With PBEsol, we obtain for AlB2-type PuB₂ in No. 191 (+2% uniaxial deformation along [0001]) (remark: not the ground state) a V/N of 11.1 A^3/atom. Experimentally, unstrained PuB2 (P6/mmm) has a volume of 11.57 Å³/atom (diffraction).
With PET-MAD-S 1.6 (machine-learned potential), we obtain for Cu₂CdSnS₂Se₂ in No. 38 an aggregate shear-wave velocity VS of 2.050 km/s and a θD^el of 241.6 K.
Calculations on Ni3In2 in P-3m1 with r²SCAN yield an elastic tensor component C33 of 196.2 GPa, an elastic tensor component C44 of 46.58 GPa, a Poisson's ratio (Hill) of 0.414, a polycrystalline P-wave velocity of 4.276 km/s, an aggregate shear-wave velocity VS of 1.638 km/s and a θD^el of 221.9 K.
Calculations on Fe₃CoMn₂ in No. 12 ((001)-plane biaxial strain: +1.6%) with CHGNet 0.3.0 (machine-learned potential) yield an energy relative to the unstrained structure of 2.648 meV/atom and an average in-plane normal stress (+ tensile, − compressive) of 2.316 GPa.
With SevenNet-0 (machine-learned potential), we obtain for BaCuZnAl in No. 160 a shear modulus (VRH average) of 16.21 GPa, a VRH-averaged elastic modulus E of 43.05 GPa, an elastic tensor component C11 of 75.25 GPa, an elastic tensor component C12 of 34.96 GPa, an elastic tensor component C13 of 26.04 GPa and an elastic tensor component C33 of 57.34 GPa.
Calculations on Pt₃Se₄ in No. 166 with rev-vdW-DF2 yield a density of electronic states g(E) within roughly 0.2 eV on either side of the Fermi level of 0.342 states/eV per atom.
With SevenNet-l3i5 (machine-learned potential), we obtain for CaPdBN in No. 129 ((110)-plane biaxial strain: +3%) a V/N of 14.4 A^3/atom.
With PBEsol+DMFT, we obtain for CoNi₂ in No. 12 a largest long-lived d-shell local moment in the paramagnetic state of 1.085 Bohr magnetons, a largest instantaneous d-shell magnetic moment of 1.692 Bohr magnetons and a mass enhancement m*/m of 2.509.